TiCrSiN(11-20) (R3m, no. 160), 7.2 Å slab / hybrid DFT (HSE06) / computed band gap Eg 0.00 eV
Al4YMg(100) (Immm, no. 71), 6.7 Å slab / DFT (PBEsol) / computed band gap Eg 0.00 eV
Pd2PtCo3(100) (C2/m, no. 12), 10.9 Å slab / HSE12s / computed band gap Eg 0.00 eV
Zr2O(11-20) (P-3m1, no. 164), 4.9 Å slab / HSE12 / computed band gap Eg 0.00 eV
CoNbP(010) (Pnma, no. 62), 3.6 Å slab / mBEEF / computed band gap Eg 0.00 eV
Al3InP2As2(11-20) (R3m, no. 160), 8.0 Å slab / hybrid DFT (HSE06) / computed band gap Eg 1.95 eV
Fe4Ge(110) (I4/m, no. 87), 13.1 Å slab / hybrid DFT (HSE06) / computed band gap Eg 0.00 eV
GaIn3P3Sb(010) (Amm2, no. 38), 8.4 Å slab / HISS / computed band gap Eg 1.16 eV
Al4CoTi(010) (Amm2, no. 38), 3.9 Å slab / HSE12 / computed band gap Eg 0.00 eV
Ni2LiSi(110) (Fm-3m, no. 225), 3.9 Å slab / HISS / computed band gap Eg 0.00 eV
CuClI (P-1), (100) surface, 16.2 Å film / DFT (r2SCAN) / computed band gap Eg 0.00 eV
Co3RhIr2 (P3m1, no. 156) / PBEsol+DMFT / computed band gap Eg 0.00 eV
BiAuPd2, (110)-oriented film, approximately 9 Å thick / hybrid DFT (HSE06) / computed band gap Eg 0.00 eV
ZrPdGe (P21/m), (010) surface, 7.9 Å film / DFT (r2SCAN) / computed band gap Eg 0.00 eV
Na4Al3GaP4H4 (Cm) / hybrid DFT (HSE06) / computed band gap Eg 2.93 eV
SnScO2(11-20) (R-3m, no. 166), 9.6 Å slab / DFT (PBEsol) / computed band gap Eg 0.00 eV
marcasite-type RuN2(001), 4.0 Å slab / WC / computed band gap Eg 0.00 eV
BeSiAs2 (Pmn21, no. 31) / DFT (PBEsol) / computed band gap Eg 0.31 eV
Ga2InNAs2 (P1, no. 1) / mBEEF / computed band gap Eg 0.00 eV
CaY2Au2CuIn3 (Amm2), (110) surface, 5.4 Å film / hybrid DFT (HSE06) / computed band gap Eg 0.00 eV
Al5AgTi (Cm, no. 8) / HSEsol / computed band gap Eg 0.00 eV
Ir2Si (Fm-3m) / hybrid DFT (HSE06) / computed band gap Eg 0.00 eV
Ag3InGa3 (P63/mmc), (0001) surface, 4.7 Å film / SG4 / computed band gap Eg 0.00 eV
AlB2-type Ga2Ba / DFT (r2SCAN) / computed band gap Eg 0.00 eV
InBi3Te6(010) (Cmc21, no. 36), 7.6 Å slab / hybrid DFT (HSE06) / computed band gap Eg 1.36 eV
Ni2SrSi2 (I4/mmm, no. 139) / DFT (PBEsol) / computed band gap Eg 0.00 eV
CdZn2Te3 (Cmc21, no. 36) / HISS / computed band gap Eg 2.30 eV
In4AgMg5 (P4/mmm, no. 123) / HSEsol / computed band gap Eg 0.00 eV
Bi2OS2 (C2/m, no. 12), two-dimensional (2D) nanosheet, N = 2 layers / HSE06+D3 / computed band gap Eg 2.46 eV [experiment: Bi2OS2 (P4/nmm): optical gap 0.99 eV (from a Tauc plot that assumes a direct transition, at an unstated temperature, by diffuse reflectance, on a powder)]
LiCeCu2P2 (P-3m1), (11-20) surface, 4.0 Å film / DFT (r2SCAN) / computed band gap Eg 0.29 eV
Li4CaP2 (C2/m, no. 12) / DFT-LDA / computed band gap Eg 0.95 eV
Hf2IrPd (C2/m) / hybrid DFT (HSE06) / computed band gap Eg 0.00 eV